wurtzite ZnO, (10-10)-plane biaxial strain: +2.4%, cell clamped out of plane / MACE-MPA-0 (machine-learned potential) (remark: without LO-TO splitting) / highest-frequency Γ mode without LO–TO splitting: 468 cm⁻¹; vs experimental value: unstrained ZnO (P63mc): highest zone-centre phonon 551.7 cm⁻¹ (single crystal, 10 K, inelastic neutron scattering)
InSc3Ag2 [P4/mmm] / PET-MAD-S 1.6 (machine-learned potential) (remark: without LO-TO splitting) / highest-frequency Γ mode without LO–TO splitting: 201 cm⁻¹
rhombohedral CdZnSn<sub>2</sub>O<sub>6</sub> [R3, rhombohedral] / MACE-MPA-0 (machine-learned potential) (remark: without LO-TO splitting) / highest-frequency Γ mode without LO–TO splitting: 585 cm⁻¹
trigonal Sn<sub>3</sub>Se<sub>4</sub>Te<sub>2</sub> [P-3m1, trigonal] / rev-vdW-DF2 (remark: doubtful: it relaxed to a cell whose proportions differ from the given one's by over 8%; without LO-TO splitting) / highest-frequency Γ mode without LO–TO splitting: 208 cm⁻¹
trigonal InAl<sub>3</sub>Sb<sub>4</sub> [P3m1, trigonal], biaxially strained by +2% in the (11-20) plane / PBE0 (remark: without LO-TO splitting) / highest-frequency Γ mode without LO–TO splitting: 318 cm⁻¹
rhombohedral Y<sub>2</sub>CBr<sub>2</sub> [R-3m, rhombohedral], strained +1.2% in shear between [11-20] and [0001] / HSE06+D3 (remark: without LO-TO splitting) / highest-frequency Γ mode without LO–TO splitting: 523 cm⁻¹
triclinic NaAgHgGeSSe<sub>3</sub> [P1, triclinic], biaxially strained by -2% in the (010) plane / GGA-PBEsol (remark: without LO-TO splitting) / highest-frequency Γ mode without LO–TO splitting: 361 cm⁻¹
γ-InSe [R3m], -3% uniaxial strain along [1-100], other dimensions held / rVV10 (remark: without LO-TO splitting) / highest-frequency Γ mode without LO–TO splitting: 218 cm⁻¹; vs experimental value: unstrained InSe (gamma (layered), R3m): highest zone-centre phonon 227 cm⁻¹ (Raman)
C40 CrSi<sub>2</sub> / GGA-PBEsol (remark: without LO-TO splitting) / highest-frequency Γ mode without LO–TO splitting: 483 cm⁻¹; vs experimental value: highest zone-centre phonon 456 cm⁻¹ (the highest Raman-active mode, at 295 K, by Raman spectroscopy, on a single crystal)
rhombohedral Ir<sub>4</sub>NiSi<sub>2</sub> [R-3m, rhombohedral] / PET-OMAD-S (machine-learned potential) (remark: without LO-TO splitting) / highest-frequency Γ mode without LO–TO splitting: 349 cm⁻¹
CsCl-type KH [Pm-3m, cubic], biaxially strained by -2.4% in the (001) plane / GGA-PBEsol (remark: without LO-TO splitting) / highest-frequency Γ mode without LO–TO splitting: 478 cm⁻¹
monoclinic Bi<sub>2</sub>GaO<sub>4</sub>F [C2/m, monoclinic] / SevenNet-0 (machine-learned potential) (remark: without LO-TO splitting) / highest-frequency Γ mode without LO–TO splitting: 506 cm⁻¹
tetragonal ScAu<sub>2</sub>Sn [P4/mmm, tetragonal] / PET-OMat-S (machine-learned potential) (remark: without LO-TO splitting) / highest-frequency Γ mode without LO–TO splitting: 180 cm⁻¹
tetragonal TiTaSi [P4/nmm, tetragonal] / PET-OMat-S (machine-learned potential) (remark: without LO-TO splitting) / highest-frequency Γ mode without LO–TO splitting: 368 cm⁻¹
monoclinic SrCu<sub>2</sub>Sn<sub>2</sub> [C2/m, monoclinic] / r2SCAN meta-GGA (remark: without LO-TO splitting) / highest-frequency Γ mode without LO–TO splitting: 206 cm⁻¹
monoclinic MnCo<sub>4</sub>Pd [P2/m, monoclinic] / GGA-PBEsol (remark: without LO-TO splitting) / highest-frequency Γ mode without LO–TO splitting: 309 cm⁻¹
rhombohedral InGaPSb [R3m, rhombohedral], +1.2% [0001] uniaxial strain / PET-OMat-S (machine-learned potential) (remark: without LO-TO splitting) / highest-frequency Γ mode without LO–TO splitting: 300 cm⁻¹
orthorhombic Zn<sub>2</sub>Cd<sub>2</sub>SeTe<sub>3</sub> [Amm2, orthorhombic] / GGA-PBEsol (remark: without LO-TO splitting) / highest-frequency Γ mode without LO–TO splitting: 186 cm⁻¹
Ta2CoAl3 [R-3m] / EAM (force field) (remark: doubtful: it relaxed to a cell whose proportions differ from the given one's by over 8%; without LO-TO splitting) / highest-frequency Γ mode without LO–TO splitting: 453 cm⁻¹
BaPdHgIn [R3m] / PET-MAD-S 1.6 (machine-learned potential) (remark: without LO-TO splitting) / highest-frequency Γ mode without LO–TO splitting: 140 cm⁻¹
monoclinic BiSb<sub>3</sub>STe<sub>5</sub> [Pm, monoclinic] / SevenNet-0+D3(BJ) (machine-learned potential) (remark: without LO-TO splitting) / highest-frequency Γ mode without LO–TO splitting: 173 cm⁻¹
orthorhombic In<sub>4</sub>PAs<sub>3</sub> [Pmm2, orthorhombic] / r2SCAN meta-GGA (remark: without LO-TO splitting) / highest-frequency Γ mode without LO–TO splitting: 308 cm⁻¹
SO2 [Ima2] / GGA-PBEsol (remark: without LO-TO splitting) / highest-frequency Γ mode without LO–TO splitting: 1290 cm⁻¹; vs experimental value: SO2 (Aea2): highest zone-centre phonon 1322 cm⁻¹ (infrared absorption)
cubic TaRhCo<sub>4</sub> [F-43m, cubic] / r2SCAN meta-GGA (remark: doubtful; without LO-TO splitting) / highest-frequency Γ mode without LO–TO splitting: 352 cm⁻¹
InGaBAlSb4 [Pm] / r2SCAN meta-GGA (remark: without LO-TO splitting) / highest-frequency Γ mode without LO–TO splitting: 487 cm⁻¹
tetragonal Au<sub>2</sub>ZnGeTe<sub>4</sub> [I-4, tetragonal], in the Ag<sub>2</sub>ZnGeTe<sub>4</sub> lattice / GGA-PBEsol (remark: without LO-TO splitting) / highest-frequency Γ mode without LO–TO splitting: 201 cm⁻¹
cubic Cd<sub>3</sub>ZnO<sub>4</sub> [P-43m, cubic], biaxially strained by +1% in the (110) plane / GGA-PBEsol (remark: without LO-TO splitting) / highest-frequency Γ mode without LO–TO splitting: 487 cm⁻¹
triclinic GaCl<sub>2</sub>I [P-1, triclinic], under 1 GPa pressure / HSE06+D3 (remark: without LO-TO splitting) / highest-frequency Γ mode without LO–TO splitting: 422 cm⁻¹
tetragonal AlYPd<sub>2</sub> [P4/mmm, tetragonal] / HSE06 hybrid DFT (remark: without LO-TO splitting) / highest-frequency Γ mode without LO–TO splitting: 246 cm⁻¹
cubic TaRhRuCu [F-43m, cubic] / GGA-PBEsol (remark: without LO-TO splitting) / highest-frequency Γ mode without LO–TO splitting: 203 cm⁻¹
tetragonal LaAuGa<sub>6</sub> [P4/mmm, tetragonal], biaxially strained by -2% in the (100) plane / GGA-PBEsol (remark: without LO-TO splitting) / highest-frequency Γ mode without LO–TO splitting: 265 cm⁻¹
trigonal WTiS<sub>3</sub>Te [P3m1, trigonal] / rVV10 (remark: without LO-TO splitting) / highest-frequency Γ mode without LO–TO splitting: 366 cm⁻¹